CdCl₂, nanosheet by PBE+D3(BJ) => CBM depth below vacuum 4.0 eV
Mo in I4/mmm by DFT-PBE => electronic density of states near the Fermi level (within about 0.4 eV) 0.948 states/eV per atom
ε-FeSi-type NiSi by AM05 => volume per atom 11 Å³/atom [experiment: NiSi (Pnma): volume 12.09 Å³/atom (diffraction)]
Ca2CuO2Cl2 in I4/mmm, -1.2% biaxial strain in the (001) plane by PBE+D4 => electronic density of states near the Fermi level (within about 0.2 eV) 0.113 states/eV per atom